DFT results

According to HSE06@PBE, LaSO (Cmce) has a calculated band gap of 2.55 eV. Experiment gives it a band gap of 2.56 eV (powder, diffuse reflectance). At the HSE level, Mg2LaPt (0 1 0) (Cmcm) (15.5 Å thick film) shows a calculated band gap of 0.00 eV. At the DFT-LDA level, Zr4SnSiGe2 (Cm) shows a calculated band gap of 0.00 eV. According to HSE, Ba2Sr2S3O (I4/mmm) has a calculated band gap of 3.16 eV. According to HSE06@PBE, InGaP2 (11-20) (P3m1) (8.0 Å thick film) has a calculated band gap of 2.36 eV. Measurements on bulk Ga0.5In0.5P (alloy, F-43m) find a band gap of 1.9 eV (298 K, direct, random alloy (disordered Ga/In)). According to r2SCAN+rVV10, InB4P3Sb2 (Cm) has a calculated band gap of 0.00 eV. According to HSE12s, Ta2VW3 (1 1 0) (P4/mmm) (4.5 Å thick film) has a calculated band gap of 0.00 eV. At the HSE level, Y3ZnGa2 (10-10) (P-3m1) (8.6 Å thick film) shows a calculated band gap of 0.00 eV. At the SG4 level, LaAgGa2Al (1 0 0) (I-4m2) (4.3 Å thick film) shows a calculated band gap of 0.00 eV. At the HSE12s level, Sr2AuBi (Fm-3m) shows a calculated band gap of 0.57 eV. According to r2SCAN+rVV10, the (100) surface of Y5NiSe4 (I4/m) (8.9 Å film) has a calculated band gap of 0.00 eV. According to HSE, Ga3NAsSb (Cm) has a calculated band gap of 0.00 eV. At the vdW-DF2 level, NiCu2Sn4 (0 1 0) (C2/m) (10.3 Å thick film) shows a calculated band gap of 0.00 eV. According to HSE12s, a 2D sheet of diphosphorus trisulfide (Pmn21) (3-layer-thick film) has a calculated band gap of 3.40 eV. At the HSE level, VRh2 (0 1 0) (Pnma) (8.1 Å thick film) shows a calculated band gap of 0.00 eV. At the HSE level, the (100) surface of Li5CuO4 (C2/m) (8.9 Å film) shows a calculated band gap of 2.44 eV. At the HSE level, KTiS2 (11-20) (R3m) (7.1 Å thick film) shows a calculated band gap of 0.99 eV. According to GGA-PBEsol, a (001)-oriented film of Au3In (≈10-Å-thick layer) has a calculated band gap of 0.00 eV. According to HSE, Heusler TiPd2Sn (Fm-3m) has a calculated band gap of 0.00 eV. At the HISS level, the (110) surface of Gd2OS2 (P21/c) (10.6 Å film) shows a calculated band gap of 3.25 eV. At the HSE12 level, NaCl-type gallium mononitride (1 1 0) (4.5 Å thick film) shows a calculated band gap of 0.00 eV. As measured, bulk GaN (hexagonal) has a band gap of 3.51 eV (direct, extrapolated to 0 K). According to evGW@r2SCAN, Ba3Ca3As4P2 (R32) has a calculated band gap of 1.07 eV. According to GGA-PBEsol, ScIn3S6 (0 1 0) (P21/m) (5.7 Å thick film) has a calculated band gap of 1.11 eV. At the TM level, HfPdCuIn (1 1 0) (F-43m) (13.6 Å thick film) shows a calculated band gap of 0.00 eV. At the GGA-PBEsol level, KNaCdSnS4 (C2) (remark: doubtful: it relaxed to a cell whose proportions differ from the given one's by over 8%) shows a calculated band gap of 1.92 eV. According to HSE, NiAu4Ag (P4/mmm) has a calculated band gap of 0.00 eV. According to r²SCAN, tetragonal thallium monosulfide (1 0 0) (I4/mcm) (7.7 Å thick film) has a calculated band gap of 1.69 eV. Measurements on bulk TlS (I4/mcm) find a band gap of 0.96 eV (single crystal, thermal gap from intrinsic conductivity normal to the cleavage plane). According to HSE, Nb2CN (P63/mmc) has a calculated band gap of 0.00 eV. At the SOGGA level, Pb2Sn6Se7S (Cm) shows a calculated band gap of 0.39 eV. At the GGA-PBEsol level, the (001) surface of SrGeSe3 (C2/m) (14.1 Å film) shows a calculated band gap of 1.29 eV. At the r2SCAN+SOC level, SrCaNF (11-20) (R3m) (10.8 Å thick film) shows a calculated band gap of 1.14 eV. According to HISS, La2Pd3Zn6 (10-10) (P-62m) (13.2 Å thick film) has a calculated band gap of 0.00 eV.